Simulation summary

tetragonal VFePtPd (No. 119) | mBEEF (remark: doubtful) | magnetic moment per atom 0.3 μB per atom
PtPd2Si2 (P4/mbm) | WC (remark: doubtful: it includes the strain energy of another functional's geometry) | formation enthalpy -0.5 eV/atom
trigonal Pb2SeTe (No. 164) | DFT (LDA) (remark: doubtful: it includes the strain energy of another functional's geometry) | formation enthalpy -0.2 eV/atom
monoclinic In6Al2P5As3 (No. 8) | DFT (r2SCAN) | hole conductivity effective mass (directional harmonic mean) 0.193 m₀
hexagonal ScIrGa (No. 187) | DFT (LDA) | calculated bandgap 0.0 eV
monoclinic In4AsPSb2 (No. 8), applied [010]–[100] shear of +2.4% | optB88-vdW | energy difference ΔE with respect to the unstrained lattice 0.843 meV atom⁻¹ | shear stress 0.402 GPa
orthorhombic MoWAl (No. 63) | DFT (PBEsol) | D(E) averaged from about 0.2 eV below to about 0.2 eV above EF 0.565 states/eV per atom | G_VRH 101.4 GPa | Hill Young's modulus EH 263.8 GPa | directionally averaged bare plasma frequency 5.606 eV | directionally averaged resistivity–mean free path product 9.623 10⁻¹⁶ Ω m² | Hill-averaged Poisson ratio 0.301
monoclinic V4Se4Br3Cl (No. 8) | rVV10 | V/N 23 Å³ per atom
hexagonal Ti2PtCuAl2 (No. 187) | MACE-MPA-0 (machine-learned potential) | elastic stiffness constant C44 40.87 GPa | Hill-averaged Poisson ratio 0.316 | longitudinal sound speed in the polycrystalline material 5.307 km/s | speed of sound (shear waves, polycrystal) 2.755 km/s | Debye temperature (elastic) 372.1 K
lithium niobite (LiNbO2), ε_[11-20] = -2%, uniaxial | hybrid DFT (HSE06) | calculated Eg (direct) 2.271 eV
orthorhombic Ga4AlN3As2 (No. 44) | DFT (PBEsol) | speed of sound (shear waves, polycrystal) 3.297 km/s | Debye temperature (elastic) 445.9 K
trigonal HfTiSe2Te2 (No. 164) | r²SCAN+rVV10 | formation enthalpy -1.1 eV/atom
trigonal MoW2Ru9 (No. 164) | PET-MAD-S 1.6 (machine-learned potential) (remark: without LO-TO splitting) | highest Γ-point phonon frequency 229 cm-1
monoclinic Ta10MoW (No. 12) | DFT (PBEsol) | longitudinal sound speed in the polycrystalline material 4.324 km/s | speed of sound (shear waves, polycrystal) 2.049 km/s | Debye temperature (elastic) 265.8 K
rhombohedral K3Ag3AsP (No. 160) | HISS (remark: doubtful: it includes the strain energy of another functional's geometry) | energy of mixing ΔE_mix (reference states: K3Ag3P2 and K3Ag3As2, both in space group R-3m) 1.045 meV atom⁻¹
monoclinic ZnHfSiO5 (No. 15) | DFT (LDA) | V/N 13 Å³ per atom
tetragonal TiAg2Au (No. 139) | WC | lowest optical-branch frequency at the BZ center (negative for an imaginary mode) 119.6 cm-1
cubic Rb2SeI6 (No. 225) | r²SCAN+D3(BJ) | calculated Eg (direct) 1.415 eV
tetragonal La2InAl (No. 123) | PBEsol+D3(BJ) | D(E) averaged from about 0.2 eV below to about 0.2 eV above EF 0.545 states/eV per atom | average vF 3.345 10⁵ m/s
orthorhombic Ag2SiSTe2 (No. 36) | DFT (r2SCAN) | lowest optical-branch frequency at the BZ center (negative for an imaginary mode) 20.24 cm-1
orthorhombic InGaSe3 (No. 36) | rVV10 | V/N 27 Å³ per atom
Na2ScSbTe4 (P2/m) | MACE-MPA-0 (machine-learned potential) | formation enthalpy -0.8 eV/atom
orthorhombic Mo3WIr2Ni2 (No. 42) | DFT (LDA) (remark: doubtful: it includes the strain energy of another functional's geometry) | energy of mixing ΔE_mix (reference states: Mo2IrNi and W2IrNi, both in space group Pmmm) -2.131 meV atom⁻¹
monoclinic AgSeO3 (No. 11) | HSEsol | calculated Eg (direct) 2.546 eV | G_VRH 40.27 GPa | Hill Young's modulus EH 104.2 GPa | Hill-averaged Poisson ratio 0.293 | longitudinal sound speed in the polycrystalline material 4.604 km/s | speed of sound (shear waves, polycrystal) 2.490 km/s
trigonal ZrHf2SSe5 (No. 156), at a pressure of 1 GPa | DSH | calculated bandgap 1.1 eV
monoclinic Ag2Ga2STe3 (No. 5), at a pressure of 1.5 GPa | DFT (PBEsol) | V/N 27 Å³ per atom
trigonal Pt3MoSe2Te6 (No. 156) | DFT (LDA) (remark: doubtful: it includes the strain energy of another functional's geometry) | formation enthalpy -0.1 eV/atom
calcium carbide-III (No. 12) | WC | V/N 16 Å³ per atom; vs lab value: CaC2 (P-1): volume 16.32 Å³/atom (diffraction)
triclinic BaAl2SiSe6 (No. 1) | hybrid DFT (HSE06) | lattice parameter a 6.470 Å | lattice parameter b 6.570 Å | cell length c 6.736 Å | calculated density 4.271 g/cm3 | average nearest-neighbor distance ⟨dNN⟩ 2.429 Å | distance from barium to the closest atom in its first coordination shell 3.470 Å
monoclinic LuInSe2 (No. 8) | r²SCAN0 | calculated bandgap 1.9 eV
hexagonal Zr3CoNi2Ga3 (No. 189) | DFT (PBEsol) | formation enthalpy -0.7 eV/atom
rhombohedral In3Al2AsSb4 (No. 160), at the lattice parameters of In3Ga2AsSb4 | DFT (r2SCAN) (remark: without LO-TO splitting) | highest Γ-point phonon frequency 350 cm-1